DFT results

HSE predicts that tetragonal magnesium boron nitride (space group #123) (+3% (001) biaxial strain) has a theoretical energy band gap of 1.1 eV.
RS-DDH predicts that GaAl3P2As2 (space group Pmm2) has a theoretical minimum direct band gap of 2.171 eV.
OFR2 gives NiAuIn4 (space group P4/mmm) a theoretical energy band gap of 0.0 eV.
r²SCAN predicts that rhombohedral CsNa2BiBr6 (space group #146) (-1.2% (0001) biaxial strain) has a volume per atom of 35 Å³ per atom.
GGA-PBEsol predicts that tetragonal Nb4Rh (space group #87) has a C33 of 302.5 GPa, a C44 of 60.08 GPa, a Hill-averaged Poisson ratio of 0.345, a longitudinal wave speed c_L in a polycrystal of 5.648 km/s, a S-wave velocity of the polycrystalline material of 2.745 km/s and a Debye temperature Θ_D from the average sound velocity of 359.3 K.
DFT-LDA gives YHg2 (space group P6/mmm) a theoretical energy band gap of 0.0 eV.
r²SCAN gives Cs2TeCl2Br4 (space group I4/mmm) (on the lattice of Rb2TeCl2Br4) a lowest Γ-point phonon frequency excluding acoustic modes (imaginary reported as negative) of 26.54 cm-1.
GGA-PBEsol predicts that Cu2In (space group C2/c) (+2.4% biaxial strain in the (010) plane) has a lowest Γ-point phonon frequency excluding acoustic modes (imaginary reported as negative) of 36.92 cm-1.
r²SCAN predicts that Pb4SnSTe4 (space group R-3m) (+2% biaxial strain in the (10-10) plane) (remark: without LO-TO splitting) has a highest-frequency Γ mode without LO–TO splitting of 181 cm-1.
GGA-PBEsol gives rhombohedral ordered Hg0.25Mg0.75S (space group #160) (remark: doubtful) a static dielectric constant κ of 9.
HSE gives VSi (space group P213) an E_form of -0.5 eV per atom.
PET-OMat-S (machine-learned potential) gives trigonal Ti4CN3 (space group #164) a bulk modulus of 255 GPa.
r²SCAN gives orthorhombic indium antimonide (space group #63) (under biaxial strain of +3.6% in the (010) plane, other dimensions fixed) (remark: without LO-TO splitting) a highest-frequency Γ mode without LO–TO splitting of 154 cm-1. In the lab, unstrained InSb (F-43m) shows a highest zone-centre phonon of 179.5 cm⁻¹ (300 K, THz-TDS and far-FTIR reflectivity).
PET-OMAD-S+D3(BJ) (machine-learned potential) gives cubic Mg6ZrTe8 (space group #225) (remark: without LO-TO splitting) a highest-frequency Γ mode without LO–TO splitting of 282 cm-1.
rVV10 predicts that As4Se3 (space group Pnma) has an E_form of 0.0 eV per atom.
r2SCAN+D3(BJ) gives Sc2YAl2N5 (space group R3m) an E_form of -1.8 eV per atom.
MACE-MPA-0 (machine-learned potential) gives tetragonal vanadium monoxide (space group #129) ([100]–[001] shear strain: +2.25%) (remark: doubtful: it relaxed to a cell whose proportions differ from the given one's by over 8%; without LO-TO splitting) a highest-frequency Γ mode without LO–TO splitting of 301 cm-1.
mBEEF predicts that monoclinic ordered Sr2.5Ca0.5Ag2Zn (space group #12) (at 8 gigapascals) has a volume per atom of 25 Å³ per atom.
BEEF-vdW gives monoclinic TiNb2N3 (space group #8) a theoretical energy band gap of 0.0 eV.
GGA-PBEsol gives tetragonal BaCaZn (space group #129) an E_form of -0.1 eV per atom.
BEEF-vdW predicts that tetragonal Sc3CoIn2 (space group #123) (+1.2% (110) biaxial strain) has a volume per atom of 21 Å³ per atom.
r2SCAN+SOC predicts that tetragonal Hf3RhCu2 (space group #123) has a volume per atom of 17 Å³ per atom.
HSE predicts that L12 TiPd3 (space group Pm-3m) (+2% biaxial strain in the (001) plane, other dimensions held) (remark: without LO-TO splitting) has a highest-frequency Γ mode without LO–TO splitting of 203 cm-1.
GGA-PBEsol gives orthorhombic TaNb2WP4 (space group #25) an electronic density of states near the Fermi level (within about 0.2 eV) of 0.403 states/eV per atom, a modulus of rigidity (Hill average) of 127.2 GPa, a Young's modulus E in the Hill approximation of 320.1 GPa, a Hill-averaged Poisson ratio of 0.258, a longitudinal wave speed c_L in a polycrystal of 6.500 km/s and a S-wave velocity of the polycrystalline material of 3.711 km/s.